First-principles data

r2SCAN run on tetragonal Nd2Ni2In [P4/mbm, no. 127], (301)-oriented surface, spin polarization neglected finished: surface energy = 1.1 J/m2
PBEsol run on Zr4GaC3 [P63/mmc], (10-10) surface finished: surface energy = 2.0 J/m2
r2SCAN run on tetragonal ordered Mg0.2Zn0.8Ag [P4/mmm, no. 123], neutral missing zinc atom (v_Zn) finished: change of the net moment by a vacancy = 0.00 μB
r2SCAN run on hcp Cd, (0001)-oriented surface finished: surface energy = 0.3 J/m2 [measured: Cd (phase not stated): mean surface energy 0.67 J/m² (573 K)]
r2SCAN run on barite-type BaSeO4, (210)-oriented surface, atoms: as cut finished: semilocal ionisation energy = 7.61 eV, semilocal electron affinity = 2.74 eV
r2SCAN+rVV10 run on tetragonal ordered Mg0.8Cd0.2Se [I-4, no. 82] finished: volume = 26 Å³/atom
DD-r2SCANH with spin-orbit coupling run on tetragonal LiAgAl2Se4 [I-4, no. 82] finished: excess of the least direct gap over the band gap by DD-r2SCANH = 0.00 eV
r2SCAN run on YFe2Ge2 [I4/mmm], (001) surface finished: adsorption energy of whole H2O in r2SCAN = -0.77 eV
r2SCAN+D4 run on Nb3Te2 [I4/mmm] finished: volume = 23 Å³/atom
r2SCAN run on cubic ScZr3O [Pm-3m, no. 221], fluorine at an interstitial site (F_i) finished: binding energy of one added F atom = 4.16 eV, volume that one added F atom takes up = 5.7 Å³, change of the cell's net moment with one F atom added = 0.00 μB
r2SCAN run on Sm3SiS6Cl [P21] finished: density = 4.74 g/cm³, energy above competing phases = 19 meV/atom [measured: Sm3SiS6Cl (hexagonal): density 4.796 g/cm³ (single crystal, calculated from X-ray cell)]
r2SCAN run on cubic AlF3 [Pm-3m, no. 221] finished: volume = 12 Å³/atom [measured: AlF3 (R-3c): volume 10.92 Å³/atom (diffraction)]
HSE06 run on orthorhombic BaF2 [Pnma] finished: calculated least direct gap = 9.14 eV [measured: BaF2 (Fm-3m): smallest direct gap 11.0 eV (far-UV reflectance)]
r2SCAN+rVV10 run on monoclinic Ta2TeSe2 [P2_1/m, no. 11] finished: shear modulus = 48 GPa, Young's modulus = 120 GPa
r2SCAN's bands and phonons, by Fröhlich's formula run on α-Al2O3 [R-3c] finished: Fröhlich coupling α of the more strongly coupled carrier, with r2SCAN's phonons = 5.8
r2SCAN run on tetragonal MnGaGe [P4/nmm, no. 129] finished: density = 6.75 g/cm³, energy above competing phases = 41 meV/atom, cohesive energy = 3.43 eV/atom, states at Fermi level = 0.43 per eV per atom